r²SCAN gives β-Nb2N (P-31m) a crystal density of 8.21 g/cm³, a signed distance to the hull of all other phases (positive above) of -149 meV atom⁻¹, a cohesive energy of 6.94 eV atom⁻¹ and a DOS at EF of 0.37 per eV per atom. As measured, Nb2N (hexagonal, P63/mmc) has a density of 8.3 g/cm³.

r²SCAN gives CaCu₆As₄ (I4/mmm, tetragonal) an E_f of -0.3 eV atom⁻¹.

r²SCAN gives Pr2Co3OsSi4 (P-4m2) a crystal density of 7.80 g/cm³, a signed distance to the hull of all other phases (positive above) of 0 meV atom⁻¹ and a DOS at EF of 0.45 per eV per atom.

r2SCAN+rVV10 gives rock-salt PbTe (Fm-3m) a total magnetic moment per atom of 0.0 Bohr magnetons per atom.

r²SCAN gives Ba3SrSb2O9 (P-1) an average volume per atom of 16 Å³ per atom. As measured, it has a volume of 16.27 Å³/atom (298 K, diffraction).

r²SCAN gives FeCo (R-3m) a maximum atomic magnetic moment μ_max of 2.99 Bohr magnetons, a Js of 2.38 T, an abs((N_↑ − N_↓)/(N_↑ + N_↓)) at EF of 57 % and an E(lowest non-FM order) − E(FM) of 225 meV per magnetic atom. In the lab, Fe0.5Co0.5 (B2, Pm-3m) shows an ordered moment of 3 μB (for Fe, ordered alloy, approximate value, polarised neutron diffraction). In the lab, FeCo (phase not stated) shows a saturation magnetisation of 2.4 T (approximate value, 50% Co).

r²SCAN predicts that the Na₅GaGe₂(101̄) surface (P2₁/m, monoclinic) has a surface formation energy of 0.3 J m⁻².

r²SCAN gives Mn5Ge (P-1) a maximum atomic magnetic moment μ_max of 3.68 Bohr magnetons, a Js of 0.00 T, an abs((N_↑ − N_↓)/(N_↑ + N_↓)) at EF of 0.00 % and an E(lowest non-FM order) − E(FM) of -173 meV per magnetic atom.

r²SCAN predicts that Fe3Ni12Zn (P4/mmm) has an average volume per atom of 11 Å³ per atom.

revTPSS gives Tm5Co2Ag (I4/mcm) an E_f of -0.2 eV atom⁻¹.

r²SCAN predicts that KBaCoH6 (F-43m) has a total magnetic moment per atom of 0.0 Bohr magnetons per atom.

r2SCAN+DMFT at 600 K with a fixed double counting, paramagnetic predicts that MnCuAl₂ (I4/mmm, tetragonal) (double counting: fixed, bands: r2scan, kelvin: 600) has a band gap of the paramagnetic state from DMFT of 0.0 eV, a maximum persistent local magnetic moment along one axis in the paramagnetic state (DMFT) of 1.67 Bohr magnetons and a largest equal-time local moment along one axis in DMFT of 2.37 Bohr magnetons.

diffusion Monte Carlo on cohesion (with LDA's fixed nodes, against r2SCAN) predicts that Ca3MgO4 (R-3m) has a ΔE_coh (DMC − DFT) of -0.17 eV atom⁻¹.

HSE06 with spin-orbit coupling gives CaCdTe2 (I-42d) a HSE06 direct–fundamental gap difference including SOC of 0.00 eV and a HSE06 band gap reduction due to spin-orbit coupling of 0.22 eV.

the RPA on a second structure type (on r2SCAN's orbitals) gives rock-salt BaTe (Fm-3m) a RPA relative energy of the zinc-blende phase of 376 meV atom⁻¹ and an unsigned energy difference vs. the zinc blende polymorph (RPA) of 376 meV atom⁻¹.

r²SCAN predicts that Mg₄Pt₂Ag (Immm, orthorhombic) (without spin polarization) has an E_f of -0.6 eV atom⁻¹.